GGA-PBEsol run on ScNi4Cu (F-43m), at 2 GPa finished: lowest optical-branch frequency at the BZ center (negative for an imaginary mode) = 116.7 cm^-1
Stillinger-Weber (force field) run on Zn8S6TeSe (No. 6) finished: V/N = 21.4 A^3/atom
GGA-PBEsol run on Ag5BiF8 (No. 12) (remark: without LO-TO splitting) finished: top zone-centre optical mode = 398 cm^-1
GGA-PBEsol run on Ag2NiCu (No. 123) (remark: without LO-TO splitting) finished: top zone-centre optical mode = 233 cm^-1
RPA@PBEsol run on NbZrCN (R3m) (remark: doubtful: it includes the strain energy of another functional's geometry) finished: E_f = -1.18 eV per atom
PBEsol on HSE06 bands + SOC run on WSTe (P-3m1) finished: μh in the basal plane at 300 K = 186.8 cm² V⁻¹ s⁻¹, μh (∥ c, 300 K) = 5.918 cm² V⁻¹ s⁻¹, hole mobility at 300 K averaged over directions in the strained plane = 186.8 cm² V⁻¹ s⁻¹, μh,⊥ (⊥ to strained plane, T = 300 K) = 5.918 cm² V⁻¹ s⁻¹
GGA-PBEsol run on Ba2CaNbS6 (No. 12) finished: E_f = -1.56 eV per atom
r²SCAN run on Rb2KNa3F6 (No. 5) finished: total (electronic + ionic) dielectric constant = 9.7
r²SCAN run on La2YO3 (P-3m1), +2.4% biaxial strain in the (0001) plane finished: (0001) out-of-plane strain = -2.609 %
r²SCAN run on ScNbCr4 (No. 216) (remark: without LO-TO splitting) finished: top zone-centre optical mode = 368 cm^-1
PET-OMat-S (machine-learned potential) run on LiF (Fm-3m), -1.6% biaxial strain in the (110) plane finished: V/N = 8.2 A^3/atom [experiment: unstrained LiF (Fm-3m): volume = 8.17 Å³/atom (diffraction)]
SCAN run on PbSnSeTe (P2/m) finished: V/N = 30.5 A^3/atom
LDA run on Pd2Cu2Zn (No. 139) finished: near-Fermi-level density of states (DOS, window half-width ≈ 0.2 eV) = 0.235 states/eV per atom
HSE03 run on CrAlH6 (No. 148) finished: calculated band-gap energy = 2.53 eV
mBEEF run on BaSnN2 (No. 122) finished: hole effective mass (harmonic mean over directions) = 1.326 m_e
MACE-MPA-0 (machine-learned potential) run on PbGe4Si (No. 156) finished: elastic constant C44 = 21.61 GPa, isotropic Poisson ratio (VRH) = 0.309, vL (polycrystal) = 3.987 km s⁻¹, transverse elastic wave velocity in the polycrystal = 2.097 km s⁻¹, elastic-constant Debye temperature TD = 237.5 K
HSE run on ZnAl2ZrN4 (Pm) (remark: without LO-TO splitting) finished: top zone-centre optical mode = 775 cm^-1
GGA-PBEsol run on CdAlPSe (No. 160) finished: static refractive index n(0) averaged over directions = 2.832
LDA run on GeSi7 (Cm) finished: lowest optical-branch frequency at the BZ center (negative for an imaginary mode) = 95.40 cm^-1
GW (G₀W₀@r2SCAN) run on B2NP (No. 115), -1.5% biaxial strain parallel to (110) finished: calculated band-gap energy = 2.17 eV
r²SCAN run on W3MoN4 (No. 6) finished: near-Fermi-level density of states (DOS, window half-width ≈ 0.2 eV) = 0.663 states/eV per atom
GGA-PBEsol run on LaPt2Zn2 (No. 123) finished: V/N = 19.1 A^3/atom
HISS run on Pb2ZnSeTe2 (No. 119) finished: calculated band-gap energy = 1.11 eV
GGA-PBEsol run on Ga5AlP3As3 (P3m1) finished: electron effective mass = 0.09 m_e